Crystal & Space group & System & Method & Remark & Highest optical phonon frequency at Γ [cm-1] & measured \\
\hline
Cu2LiRbBr4 & I222, orthorhombic & - & vdW-DF-C09 & without LO-TO splitting & 303 & - \\
BaInAl & I4/mmm & - & vdW-DF3-opt2 & without LO-TO splitting & 197 & - \\
Al5Ru3 & Pmm2, orthorhombic & - & PET-MAD-S 1.6 (machine-learned potential) & without LO-TO splitting & 416 & - \\
GaCl2Br & C2/m & at 6 GPa & rVV10 & without LO-TO splitting & 432 & - \\
Sn2O3 & C2/m & +2% biaxial strain in the (001) plane & HSE06+D3(BJ) & without LO-TO splitting & 695 & - \\
Zn2Mg2SeTe3 & P-4m2, tetragonal & - & GGA-PBEsol & without LO-TO splitting & 308 & - \\
Hg6S3Se2Te & P3m1 & - & MACE-MPA-0 (machine-learned potential) & without LO-TO splitting & 241 & - \\
CuPd2Zn & Fm-3m, cubic & +1.6% biaxial strain in the (110) plane & CHGNet 0.3.0 (machine-learned potential) & without LO-TO splitting & 162 & - \\
CsMgRbF4 & I4mm, tetragonal & on the lattice of RbMgTlF4 & GGA-PBEsol & without LO-TO splitting & 441 & - \\
GeSi3 & I-42d, tetragonal & +3% uniaxial strain along [100] & LDA & without LO-TO splitting & 493 & Si0.75Ge0.25 (diamond-type random alloy, Fd-3m): highest zone-centre phonon 502 cm⁻¹ (film, 300 K, Raman scattering) \\
BeSe & P42/mnm, tetragonal & -1% uniaxial strain along [001] & r²SCAN & without LO-TO splitting & 572 & BeSe (F-43m): highest zone-centre phonon 501 cm⁻¹ (film, Raman scattering) \\
Pt3NiLa4Si4 & C2, monoclinic & at 1 GPa & r²SCAN & without LO-TO splitting & 331 & - \\
Ag2P2O7 & C2/m & - & r²SCAN & without LO-TO splitting & 1111 & - \\
Zn6STe5 & C222 & - & Stillinger-Weber (force field) & without LO-TO splitting & 407 & - \\
RhMnBaP2 & I-4m2, tetragonal & - & GGA-PBEsol & without LO-TO splitting & 402 & - \\
L12 MnPt3 & Pm-3m & - & HSE & without LO-TO splitting & 213 & - \\